First-principles data

Nb4CrCN4 (space group I4mm) was studied in PBEsol+DMFT, where its long-time d-shell moment in the paramagnet (maximum over sites) equals 2.138 μ_B and its largest equal-time local magnetic moment of any d shell equals 2.668 μ_B.
silver dithionate (space group P21/m, no. 11) was studied in SevenNet-0 (machine-learned potential) (remark: doubtful: it relaxed to a cell whose proportions differ from the given one's by over 8%), where its incompressibility equals 36 GPa.
AlNaSiTe4 (space group I-4, no. 82) was studied in HSE06, where its calculated energy band gap equals 2.51 eV.
α-quartz SiO2 (space group P3121) was studied in LDA, where its volume equals 11.4 Å^3/atom. When SiO2 (P3121) is measured, the volume is 12.58 Å³/atom (diffraction).